TaNb3N4 (space group C2/m, #12) by DFT (r2SCAN) → DOS within ~0.4 eV of E_F 0.187 states/eV per atom, total-energy difference E − E(ordered Pmm2) -0.642 meV/atom
CoTiN2 (space group P3m1, #156) by r2SCAN+rVV10 (remark: doubtful: it includes the strain energy of another functional's geometry) → formation energy -0.90 eV/atom
Ba2Pd6GeAs (space group R-3m, #166) by HSE12s+SOC → DOS within ~0.2 eV of E_F 0.369 states/eV per atom
AlGa3O6 (space group R3, #146), +3% biaxial (0001) strain at constant perpendicular cell length by DFT (r2SCAN) → calculated min. direct gap 3.546 eV; vs lab value: Al0.5Ga1.5O3 (alloy, monoclinic beta, C2/m): band gap = 5.15 eV (film, XPS energy loss onset)
Sr5Bi2OS (space group P4/mmm, #123) by DFT-PBEsol (remark: without LO-TO splitting) → top zone-centre optical mode 320 cm-1
InCuAl2O4 (space group P-6m2, #187) by DFT-PBEsol → elastic stiffness c44 44.11 GPa, Poisson's ratio (Voigt–Reuss–Hill average) 0.281, polycrystalline longitudinal sound velocity 7.020 km s⁻¹, transverse wave speed c_T in a polycrystalline solid 3.877 km s⁻¹, elastic Debye temperature θ_D 581.1 K
GeBiSbTe4, sheet, +2.4% in-plane biaxial strain by SCAN → calculated min. direct gap 0.412 eV
K2CaTiSe4 (space group P2/m, #10) by hybrid DFT (HSE06) → calculated energy gap 0.97 eV
AlGa4NP4 (space group P1), -2.4% biaxial strain in the (001) plane by hybrid DFT (HSE06) → calculated energy gap 2.11 eV
PbNS3 (space group R-3, #148) by rev-vdW-DF2 → formation energy 0.09 eV/atom
InAlSb2 (space group P63mc) by TPSS → DOS within ~0.2 eV of E_F 0.326 states/eV per atom
LaRuPbSi (space group P21/m) by DFT-PBEsol → formation energy -0.68 eV/atom